How well do first-principles methods describe C6H6S6 (P21/c)?

Volume
- calculated, HSE06+D3: 14.03 Å³/atom
- calculated, r2SCAN+D3(BJ): 13.26 Å³/atom
- calculated, r2SCAN+D4: 13.42 Å³/atom
- calculated, PET-OMat-S+D3(BJ) (machine-learned potential): 12.9 Å³/atom
- calculated, r2SCAN+rVV10: 13.2 Å³/atom
- calculated, rVV10: 13.32 Å³/atom
- experiment: 14.51 Å³/atom (293 K, diffraction)
- experiment: 13.81 Å³/atom (293 K, diffraction)